DFT results

Calculations on Ca3Y7Co9RuC10 [#3] (double counting: fixed, bands: r2scan, kelvin: 600) with r2SCAN+DMFT at 600 K with a fixed double counting yield a magnetic-ion share of the DMFT DOS at the gap edge where that share is smaller (0 if gapless or if a wide band sets the gap) of 0.00 %.

Calculations on the (121) facet of zirconium titanium chromium arsenide (ZrTiCr2As2) [#26] with r2SCAN yield an E_surf of 1.47 J m⁻².

Calculations on Sr4SiSe2 [#59] with r2SCAN yield a magnetization M of 0.00 Bohr magnetons per atom.

Calculations on Ca5GeP2 [#194] with r2SCAN yield a density ρ of 2.44 g/cm^3, an E_compound − E_competing phases of 221 meV atom⁻¹ and a cohesion energy of 3.52 eV/atom.

Calculations on intermetallic MnFe3Al(11-2) surface [#14] with r2SCAN yield an E_surf of 2.16 J m⁻².

Calculations on Fe2VO5 [C2/c] with HSE06 yield a largest local moment of 4.00 μB, a spontaneous magnetization of 0.00 T and an E(lowest non-FM order) − E(FM) of -67 meV per magnetic atom.

Calculations on Ba2CoFe2O7 [P-421m] with r2SCAN+U yield a stabilization energy of the most stable spin configuration found, collinear or not, relative to the trial's own configuration of 1.7 meV per magnetic atom, a non-collinear energy gain ΔE at fixed cell and atomic positions of 1.7 meV per magnetic atom, an angle between the nearest non-collinear spins of 149 °, a stabilisation energy of non-collinear magnetic order with respect to the lowest-energy collinear order of 1.7 meV per magnetic atom, a noncoplanar stabilization energy relative to the most stable coplanar or collinear spin configuration of 1.7 meV per magnetic atom and an energy of the FM state above the lowest magnetic order (collinear or noncollinear) of 275 meV per magnetic atom.

Calculations on sodium hafnium sulfide (Na2HfS3) [#70] with HSE06 yield an E_f of -1.62 eV/atom.

With r2SCAN+D4, we obtain for tungsten sulfide (W26S53) [#1] a volume of 19.1 Å³ per atom.

With r2SCAN, we obtain for aragonite calcium carbonate a volume of 11.2 Å³ per atom. In the lab, CaCO3 (Pnma) shows a volume of 11.35 Å³/atom (diffraction).

With r2SCAN, we obtain for AlSi2C2N(20-21) surface [#186] (remark: may be polar) an E_surf of 2.90 J m⁻².

With r2SCAN, we obtain for intermetallic MgTa2Mn [#225] (without spin polarization) a density ρ of 11.56 g/cm^3, a cohesion energy of 4.79 eV/atom and a total DOS at the Fermi energy of 0.908 per eV per atom.

Calculations on tantalum niobium gallium arsenide (TaNbGa2As6) [#8] (without spin polarization) with r2SCAN+rVV10 yield a volume of 20.9 Å³ per atom.

Calculations on tin tantalum oxide (SnTaO4) [#13] with r2SCAN+rVV10 yield a calculated bandgap energy of 2.25 eV.

Calculations on intermetallic Li3GaBi2(010) surface [#72] with r2SCAN+rVV10 yield a work function φ of 3.99 eV.

Calculations on Ni2HfO4 [Cmcm] with r2SCAN+U yield an E_f of -2.28 eV/atom.